Simulation summary

TiRh [P4/mmm], (001) biaxial strain, ε = +1% by HSEsol → calculated bandgap 0.00 eV; vs measured: unstrained TiRh (phase not stated): band gap = 0 eV (a metal, no gap)
Cu2CdSnSe4 (copper cadmium tin selenide) [Pmm2] by AM05 (remark: doubtful: it includes the strain energy of another functional's geometry) → formation enthalpy -0.32 eV per atom
CeAsSb [P4/nmm] by r2SCAN meta-GGA → V/N 25.6 Å³ per atom
Cu2InGa4 [C2/m], (100) biaxial strain, ε = +1.5% by DFT (PBEsol) → DOS within ~0.2 eV of EF 0.357 states/eV per atom, average in-plane stress (σxx + σyy)/2 (tensile > 0) 1.053 GPa
CoNi5 [Amm2] by PET-OMat-S (machine-learned potential) → V/N 10.8 Å³ per atom
MoRh3Pt4 [I4/mmm] by PET-OMat-S (machine-learned potential) → formation enthalpy -0.16 eV per atom
YTaN2O [Ima2] by DFT-LDA → calculated bandgap 1.01 eV; vs measured: YTaN2O (alloy, Pnma): band gap = 2.1 eV (diffuse reflectance)
Cr4Mo3 [C2/m] by r2SCAN meta-GGA → crystal density 8.858 g/cc, ⟨dNN⟩ 2.551 Å, lattice parameter a 8.942 Å, cell parameter along the b axis 4.211 Å, lattice parameter c 4.963 Å, lattice parameter β (conventional cell) 96.00 deg